C14 Laves phase NbFe2 (P63/mmc) by optB86b-vdW => volume per atom 12.6 Å³/atom
DyAs (Fm-3m) by revTPSS => volume per atom 23.9 Å³/atom [measured: volume 24.14 Å³/atom (diffraction)]
EuKSiS4 (P21) by LAK => volume per atom 25.9 Å³/atom [measured: volume 24.64 Å³/atom (170 K, diffraction)]
V5Ge3 (I4/mcm) by PBE0 => volume per atom 14.2 Å³/atom [measured: V5Ge3 (P63/mcm): volume 14.23 Å³/atom (diffraction)]